Computed values

When hexagonal Au₂Nb (space group P6/mmm) is calculated with r2SCAN meta-GGA, the a is 4.663 angstrom and the lattice parameter c is 2.740 angstrom. Experimentally, it has a = 4.63, c = 2.73 Å (diffraction).
We ran revPBE+D3 on OZn and found that its a is 3.256 angstrom and its lattice parameter c is 5.262 angstrom. In experiments on OZn (P63mc), a = 3.249, c = 5.207 Å (wurtzite, 298 K, natural zincite).
We ran GGA-PBEsol on cubic Ga₅Gd₃O₁₂ (space group Ia3̄d) and found that its a is 12.358 angstrom. When Ga5Gd3O12 (Ia-3d) is measured, a = 12.383 Å (cubic, single crystal).
When rock-salt FNa is calculated with LAK, the a is 4.538 angstrom. When FNa (Fm-3m) is measured, a = 4.62 Å (298 K).
When ottemannite Sn2S3 (space group Pnma) is calculated with r2SCAN meta-GGA, the a is 9.175 angstrom, the b is 3.762 angstrom and the lattice parameter c is 14.406 angstrom. Experiment gives it a = 8.878, b = 3.751, c = 14.02 Å (diffraction, on the paper's own axes).
We ran rev-vdW-DF2 on tetragonal Mn₃O₄ (space group I4₁/amd) and found that its a is 5.735 angstrom and its lattice parameter c is 9.380 angstrom. Experiment gives it a = 5.75, c = 9.42 Å (tetragonal).
We ran GGA-PBEsol on cubic CeRh₃ (space group Pm3̄m) and found that its a is 3.999 angstrom. In experiments on it, a = 4.037 Å (Cu3Au type).
We ran PBE+D3 on delta-AuSn and found that its a is 4.343 angstrom and its lattice parameter c is 5.602 angstrom. In experiments on it, a = 4.32, c = 5.53 Å (NiAs type).
We ran r²SCAN+D4 on tetragonal AuHf₂ (space group I4/mmm) and found that its a is 3.223 angstrom and its lattice parameter c is 11.658 angstrom. Experimentally, it has a = 3.231, c = 11.606 Å (C11b).
We ran HSE06 hybrid DFT on monoclinic BiP₂S₇Tl₂ (space group C2/c) and found that its a is 23.487 angstrom, its b is 6.800 angstrom, its lattice parameter c is 19.248 angstrom and its lattice angle β is 119.80 deg.
We ran optB88-vdW on rhombohedral As₃Sn₄ (space group R3̄m) and found that its a is 4.152 angstrom and its lattice parameter c is 36.858 angstrom. In experiments on As3Sn4 (R-3m), a = 4.09, c = 36.06 Å (laitakarite type).
We ran r2SCAN meta-GGA on rhombohedral OTl₂ (space group R3̄m) and found that its a is 3.542 angstrom and its lattice parameter c is 39.429 angstrom. In experiments on it, a = 3.516, c = 37.67 Å (trigonal).